Simulation summary

crystal, space group, case, method, remark, result, lab value
MoS4Zr, "R3m, No. 160", -, r2SCAN+D3(BJ), doubtful, density of states within about 0.4 eV of the Fermi level 0.161 states/eV per atom, -
ordered BiSb0.25As0.75, "R3m, No. 160", -, r2SCAN+rVV10, -, calculated band gap 0.0 eV, -
InSn2(0 0 1), "P21, No. 4", 9.0 Å thick film, DFT (PBE), -, work function 3.9 eV, -
AgBaGeLiSe4, "I-4, No. 82", -, DFT (PBEsol), doubtful, mean electronic relative permittivity 7.197; long-wavelength refractive index (mean over directions) 2.683, -
YAl4N5, Immm, -, DFT (PBE), -, volume 10 Å³/atom, -
PtSSe, -, sheet, DFT (PBE), -, highest zone-centre vibration of the computed cell 328.6 cm⁻¹, -
SSeTe10Zn12, "P1, No. 1", -, DFT (PBEsol), -, volume 27 Å³/atom, -
Bi2Te3, R-3m, "sheet, 3 layers", PBE+D3(BJ), -, ionization energy 4.9 eV, Bi2Te3 (R-3m): ionisation energy 5.3 eV (photoemission threshold)
NiPd(11-20), "R-3m, No. 166", 8.1 Å thick film, DFT (PBE), -, net moment 0.6 μB/atom, -
AsHg2I(11-20), "R3m, No. 160", 8.9 Å thick film, DFT (LDA), -, surface energy 0.2 J/m2, -
RhRu3, "Pm-3m, No. 221", -, DFT (r2SCAN), -, volume 14 Å³/atom, -
stishovite (O2Si), -, "(1 1 0) surface, 8.9 Å thick film", DFT (PBE), -, electron affinity 4.1 eV, "O2Si (amorphous): electron affinity 0.9 eV (300 K, approximate)"
Th2Ga, I4/mcm, "(100) surface, 11.2 Å film", DFT (PBEsol), -, work function 3.0 eV, -
LiAgCl2, R-3m, "Co substituting for Li, 1 in 7", DFT (PBEsol), -, lattice constant a 3.620 Å; lattice constant c 22.01 Å; mean distance from the doped site to its 6 nearest neighbours 2.382 Å; change in volume per atom -1.915 %, -
silver subfluoride (Ag2F), P-3m1, "Bi substituting for Ag, 1 in 18", DFT (PBEsol), -, density of states within about 0.4 eV of the Fermi level 0.167 states/eV per atom, -
CdS, -, "(11-20) film, around 8 Å in thickness", DFT (LDA), -, ionization energy 6.3 eV, -
C-type O3Sc2, -, "neutral Sc vacancy (V(Sc)) (site 1 of 2), 40 atoms per supercell", DFT (PBE), -, net spin moment of the cell 3 μB; largest spin moment on one atom 0.469 μB, -
10H-PbI2, P3m1, "sheet, 1 layer", PBE0@PBE, -, calculated band gap 4.0 eV, "PbI2 (R-3m): band gap 2.98 eV (film, 1 layer, scanning tunnelling spectroscopy)"
AlCuNi(0 1 0), "Cm, No. 8", 6.8 Å thick film, DFT (r2SCAN), -, work function 4.4 eV, -
dhcp Al, P63/mmc, "(0001) surface, 6.9 Å film", rSCAN, -, surface energy 0.8 J/m2, Al (Fm-3m): mean surface energy 0.98 J/m² (crystal-vapor)
ZrSiC2, R3m, "N substituting for C (next to 1 Si), under +3.6% of biaxial strain in the (0001) plane (on the ordered crystal's own axes), 1 in 14", DFT (PBEsol), "doubtful: the moment doesn't fit the electron count, so bands are partly filled on this k-mesh", net spin moment of the cell 0.555 μB; largest spin moment on one atom 0.031 μB, -
BiSb3Se2Te4, -, "neutral Se vacancy (next to 1 Bi and 5 Sb) in a sheet, 20-atom cell", DFT (PBE), -, height between the outermost atoms 7.104 Å; mean outward shift of the defect site's first shell of neighbours -0.099 Å; largest shift of a host atom 0.297 Å, -
TiTaSi4, C2/m, -, optB88-vdW, doubtful: it includes the strain energy of another functional's geometry, energy of formation -0.3 eV/atom, -
O3PbSn2, "Pmmn, No. 59", "sheet, 2 monolayers", rev-vdW-DF2, -, electron affinity 3.2 eV, -
Y2Sc2InN5, C2/m, -, PET-MAD-S 1.6+D3(BJ) (machine-learned potential), -, bulk modulus 167 GPa, -
GeSiTi(0 1 0), "Fdd2, No. 43", 10.7 Å thick film, DFT (LDA), -, density of states within about 0.2 eV of the Fermi level 0.640 states/eV per atom, -
cubic NZr(0 0 1), -, 9.1 Å thick film, rev-vdW-DF2, doubtful: it includes the strain energy of another functional's geometry, surface energy 1.8 J/m2, -
CN2Zr3(0 0 1), "I4/mmm, No. 139", 13.8 Å thick film, DFT (PBE), -, work function 2.4 eV, -
CoNiO6TiZr, "R3, No. 146", -, rigid-ion Morse (force field), -, volume 11 Å³/atom, -
F6LiNb, "R-3, No. 148", "Mo on the Nb site (Mo(Nb)), substituted fraction x = 1/4", DFT (PBEsol), -, calculated widest gap near the Fermi level 4.053 eV; calculated gap between filled and empty levels 0.083 eV, -
ScGa2AlO6, R3, "neutral Al-on-Sc antisite, 40-atom cell", DFT (PBE), -, mean outward shift of the defect site's first shell of neighbours -0.128 Å; largest shift of a host atom 0.180 Å, -
AsNi6P2, "P-6, No. 174", -, DFT (PBEsol), -, volume 11 Å³/atom, -